WMoO₄ [Cmmm, #65] by PBE → volume 11.2 Å³/atom
TaNbP₂ [P6̄m2, #187] by PBE → volume 16.0 Å³/atom
4H-ZnS [P63mc], +1.5% biaxial strain in the (0001) plane by PBE → volume 20.9 Å³/atom; vs observed: unstrained ZnS (4-layer polytype, P63mc): volume = 19.81 Å³/atom (diffraction)
Ni₃CuBi₂ [P6̄m2, #187] by MACE-MPA-0 (machine-learned potential) → volume 16.4 Å³/atom
niobium phosphide [I4₁md, #109] by revPBE → volume 16.1 Å³/atom
silicon carbide [P3̄m1, #164] by PBE → volume 10.9 Å³/atom; vs observed: SiC (R3m): volume = 10.34 Å³/atom (diffraction)
TaWN₂ [Pmm2, #25] by PBEsol → volume 10.4 Å³/atom
Sn₃GeO₈ [Pmm2, #25] by rigid-ion Morse (force field) → volume 11.3 Å³/atom